DFT results

LiPd (P6̄m2), +3% (101̄0) biaxial strain / PBE / volume: 14.7 A^3/atom; vs experiment: unstrained LiPd (P-6m2): volume 13.76 Å³/atom (diffraction)
MgZn₆Se₇ (R3m), +1.6% (0001) biaxial strain / PBE / volume: 24.6 A^3/atom
BiSbSe₂Te, two-dimensional crystal / LDA (remark: without LO-TO splitting) / ω_max(Γ): 192 cm-1
LaOs₃Si₂ (P6/mmm) / PET-OMat-S (machine-learned potential) / formation energy: -0.41 eV atom⁻¹